At the HSE level, Sr2Fe(CN)2 (Ibam) shows a highest zone-centre vibrational wavenumber from HSE06, excluding the LO shift of 1485 cm-1, a HSE06 IIR of the most intense line of 7708 km/mol per formula unit, a volume-normalised total infrared band strength at the HSE06 level of 164.44 km/mol per Å³, a strongest IR line intensity normalized to the sum of all IR intensities, calculated with HSE06 of 47 % and a position of the strongest IR peak (HSE06) of 1303 cm-1.
According to HSE, CrMoF6 (R-3) has a highest zone-centre vibrational wavenumber from HSE06, excluding the LO shift of 657 cm-1, a HSE06 IIR of the most intense line of 1949 km/mol per formula unit, a volume-normalised total infrared band strength at the HSE06 level of 30.28 km/mol per Å³, a strongest IR line intensity normalized to the sum of all IR intensities, calculated with HSE06 of 58 % and a position of the strongest IR peak (HSE06) of 513 cm-1.
According to HSE, NaSnSbTe3 (P3m1) has a highest zone-centre vibrational wavenumber from HSE06, excluding the LO shift of 165 cm-1, a HSE06 Raman efficiency of the most intense line above 50 cm⁻¹ of 117186 10⁻⁹ per cm and steradian, a sum of HSE06 scattering efficiencies of all Raman peaks above 50 cm⁻¹ excluding longitudinal optical phonons of 326438 10⁻⁹ per cm and steradian, an area of the dominant Raman line normalised to that of the whole spectrum, from the HSE06 hybrid functional of 36 % and a position of the strongest Raman peak (HSE06) of 61 cm-1.
According to HSE, BaCaSn (Pnma) has a highest zone-centre vibrational wavenumber from HSE06, excluding the LO shift of 172 cm-1, a HSE06 IIR of the most intense line of 138 km/mol per formula unit, a volume-normalised total infrared band strength at the HSE06 level of 6.44 km/mol per Å³ and a strongest IR line intensity normalized to the sum of all IR intensities, calculated with HSE06 of 19 %.
According to HSE, Ca6GeO8 (Fm-3m) has a highest zone-centre vibrational wavenumber from HSE06, excluding the LO shift of 550 cm-1, a HSE06 IIR of the most intense line of 3116 km/mol per formula unit, a volume-normalised total infrared band strength at the HSE06 level of 48.07 km/mol per Å³ and a strongest IR line intensity normalized to the sum of all IR intensities, calculated with HSE06 of 31 %.
As measured, MnTiO3 (ilmenite, R-3) has a highest zone-centre phonon of 684 cm⁻¹ (ceramic, 300 K, Raman spectroscopy). At the HSE level, manganese titanate-II shows a highest zone-centre vibrational wavenumber from HSE06, excluding the LO shift of 800 cm-1, a HSE06 IIR of the most intense line of 2135 km/mol per formula unit, a volume-normalised total infrared band strength at the HSE06 level of 131.83 km/mol per Å³, a strongest IR line intensity normalized to the sum of all IR intensities, calculated with HSE06 of 30 % and a position of the strongest IR peak (HSE06) of 335 cm-1.
At the HSE level, Cu2NiSiO5 (C2/m) shows a highest zone-centre vibrational wavenumber from HSE06, excluding the LO shift of 973 cm-1, a HSE06 IIR of the most intense line of 883 km/mol per formula unit, a volume-normalised total infrared band strength at the HSE06 level of 50.18 km/mol per Å³ and a strongest IR line intensity normalized to the sum of all IR intensities, calculated with HSE06 of 17 %.
At the HSE level, GaAlN2 (Pna2_1) shows a highest zone-centre vibrational wavenumber from HSE06, excluding the LO shift of 757 cm-1, a HSE06 IIR of the most intense line of 840 km/mol per formula unit, a volume-normalised total infrared band strength at the HSE06 level of 90.15 km/mol per Å³ and a strongest IR line intensity normalized to the sum of all IR intensities, calculated with HSE06 of 21 %.
At the HSE level, InAlSe2 (I4/mcm) shows a highest zone-centre vibrational wavenumber from HSE06, excluding the LO shift of 441 cm-1.
At the HSE level, La3ScO6 (R-3) shows a highest zone-centre vibrational wavenumber from HSE06, excluding the LO shift of 572 cm-1, a HSE06 IIR of the most intense line of 2533 km/mol per formula unit, a volume-normalised total infrared band strength at the HSE06 level of 58.56 km/mol per Å³, a strongest IR line intensity normalized to the sum of all IR intensities, calculated with HSE06 of 26 % and a position of the strongest IR peak (HSE06) of 254 cm-1.
At the HSE level, Sr4BiI5 (C2/m) shows a highest zone-centre vibrational wavenumber from HSE06, excluding the LO shift of 137 cm-1, a HSE06 IIR of the most intense line of 245 km/mol per formula unit, a volume-normalised total infrared band strength at the HSE06 level of 2.07 km/mol per Å³, a strongest IR line intensity normalized to the sum of all IR intensities, calculated with HSE06 of 26 % and a position of the strongest IR peak (HSE06) of 105 cm-1.
At the HSE06+D3 level, Cd(OH)Br (P63mc) shows a highest zone-centre vibrational wavenumber from HSE06, excluding the LO shift of 3769 cm-1, a strongest IR line intensity normalized to the sum of all IR intensities, calculated with HSE06 of 37 %, a HSE06 IIR of the most intense line of 521 km/mol per formula unit, a volume-normalised total infrared band strength at the HSE06 level of 22.37 km/mol per Å³ and a position of the strongest IR peak (HSE06) of 746 cm-1.
According to HSE, Na6PdF8 (Fm-3m) has a highest zone-centre vibrational wavenumber from HSE06, excluding the LO shift of 411 cm-1, a HSE06 IIR of the most intense line of 1206 km/mol per formula unit, a volume-normalised total infrared band strength at the HSE06 level of 11.05 km/mol per Å³, a strongest IR line intensity normalized to the sum of all IR intensities, calculated with HSE06 of 54 % and a position of the strongest IR peak (HSE06) of 233 cm-1.
At the HSE level, MgCrF6 (R-3) shows a highest zone-centre vibrational wavenumber from HSE06, excluding the LO shift of 678 cm-1, a HSE06 IIR of the most intense line of 1392 km/mol per formula unit, a volume-normalised total infrared band strength at the HSE06 level of 32.71 km/mol per Å³, a strongest IR line intensity normalized to the sum of all IR intensities, calculated with HSE06 of 41 % and a position of the strongest IR peak (HSE06) of 600 cm-1.
According to HSE, Al2SeS2 (I4_1md) has a highest zone-centre vibrational wavenumber from HSE06, excluding the LO shift of 508 cm-1, a HSE06 Raman efficiency of the most intense line between 150 and 450 cm⁻¹ of 531.3 10⁻⁹ per cm and steradian, a HSE06-calculated total Raman efficiency S_tot in the 150–450 cm⁻¹ window without LO lines of 860.2 10⁻⁹ per cm and steradian, an area of the dominant Raman band in the 150–450 cm⁻¹ window normalised to the whole-spectrum area, from the HSE06 hybrid functional of 53 % and a position of the strongest Raman peak between 150 and 450 cm⁻¹ (HSE06) of 285 cm-1.
According to HSE06+D3, germanium diselenide (Ibam) has a highest zone-centre vibrational wavenumber from HSE06, excluding the LO shift of 343 cm-1, a strongest IR line intensity normalized to the sum of all IR intensities, calculated with HSE06 of 78 %, a HSE06 IIR of the most intense line of 379 km/mol per formula unit, a volume-normalised total infrared band strength at the HSE06 level of 5.88 km/mol per Å³ and a position of the strongest IR peak (HSE06) of 257 cm-1.
Experimentally, As4S3 (Pnma) has a highest zone-centre phonon of 368 cm⁻¹ (Raman). According to HSE06+D3, tetraarsenic trisulfide (Pnma) has a highest zone-centre vibrational wavenumber from HSE06, excluding the LO shift of 393 cm-1, a HSE06 Raman efficiency of the most intense line above 50 cm⁻¹ of 4575.1 10⁻⁹ per cm and steradian, an area of the dominant Raman line normalised to that of the whole spectrum, from the HSE06 hybrid functional of 26 %, a sum of HSE06 scattering efficiencies of all Raman peaks above 50 cm⁻¹ excluding longitudinal optical phonons of 17645.6 10⁻⁹ per cm and steradian and a position of the strongest Raman peak (HSE06) of 286 cm-1.
When Ca3WO6 (P21/c) is measured, the highest zone-centre phonon is 811 cm⁻¹ (powder, Raman). According to HSE, tricalcium tungstate (R-3) has a highest zone-centre vibrational wavenumber from HSE06, excluding the LO shift of 828 cm-1, a HSE06 IIR of the most intense line of 2882 km/mol per formula unit, a volume-normalised total infrared band strength at the HSE06 level of 70.29 km/mol per Å³, a strongest IR line intensity normalized to the sum of all IR intensities, calculated with HSE06 of 30 % and a position of the strongest IR peak (HSE06) of 357 cm-1.
At the HSE06+D3 level, phosphorus oxybromide (Pnma) shows a highest zone-centre vibrational wavenumber from HSE06, excluding the LO shift of 1286 cm-1, a strongest IR line intensity normalized to the sum of all IR intensities, calculated with HSE06 of 34 %, a HSE06 IIR of the most intense line of 433 km/mol per formula unit, a volume-normalised total infrared band strength at the HSE06 level of 9.29 km/mol per Å³ and a position of the strongest IR peak (HSE06) of 475 cm-1.
According to HSE, nickel oxalate (P2_1/c) has a highest zone-centre vibrational wavenumber from HSE06, excluding the LO shift of 1694 cm-1, a HSE06 IIR of the most intense line of 2772 km/mol per formula unit, a volume-normalised total infrared band strength at the HSE06 level of 60.33 km/mol per Å³, a strongest IR line intensity normalized to the sum of all IR intensities, calculated with HSE06 of 65 % and a position of the strongest IR peak (HSE06) of 1663 cm-1.
According to HSE06+D3, Sb4S3 (Pnma) has a highest zone-centre vibrational wavenumber from HSE06, excluding the LO shift of 350 cm-1, a strongest IR line intensity normalized to the sum of all IR intensities, calculated with HSE06 of 19 %, a HSE06 IIR of the most intense line of 354 km/mol per formula unit and a volume-normalised total infrared band strength at the HSE06 level of 9.77 km/mol per Å³.
At the HSE level, CuZn2AlSe4 (I-42m) shows a highest zone-centre vibrational wavenumber from HSE06, excluding the LO shift of 354 cm-1, a HSE06 Raman efficiency of the most intense line between 150 and 450 cm⁻¹ of 497.2 10⁻⁹ per cm and steradian, a HSE06-calculated total Raman efficiency S_tot in the 150–450 cm⁻¹ window without LO lines of 807.4 10⁻⁹ per cm and steradian, an area of the dominant Raman band in the 150–450 cm⁻¹ window normalised to the whole-spectrum area, from the HSE06 hybrid functional of 59 % and a position of the strongest Raman peak between 150 and 450 cm⁻¹ (HSE06) of 175 cm-1.
According to HSE, CuCdF4 (I4/mcm) has a highest zone-centre vibrational wavenumber from HSE06, excluding the LO shift of 499 cm-1, a HSE06 IIR of the most intense line of 318 km/mol per formula unit, a volume-normalised total infrared band strength at the HSE06 level of 16.55 km/mol per Å³, a strongest IR line intensity normalized to the sum of all IR intensities, calculated with HSE06 of 26 % and a position of the strongest IR peak (HSE06) of 444 cm-1.
At the HSE level, Cu2Ga2Te3Se (C2) shows a highest zone-centre vibrational wavenumber from HSE06, excluding the LO shift of 227 cm-1, a HSE06 IIR of the most intense line of 315 km/mol per formula unit, a volume-normalised total infrared band strength at the HSE06 level of 4.97 km/mol per Å³, a strongest IR line intensity normalized to the sum of all IR intensities, calculated with HSE06 of 30 % and a position of the strongest IR peak (HSE06) of 223 cm-1.